[PET-OMAD-S+D3(BJ) (machine-learned potential)] rhombohedral antimony sulfide (Sb₂S₃) [R3̄m], -1.5% (0001) biaxial strain: mean atomic volume = 22.0 Å³/atom; vs experiment: unstrained Sb2S3 (Pnma): volume 24.25 Å³/atom (173 K, diffraction)
[DFT-PBE] Cu3Au-type TiZn₃: Debye temperature from elastic constants = 339.4 K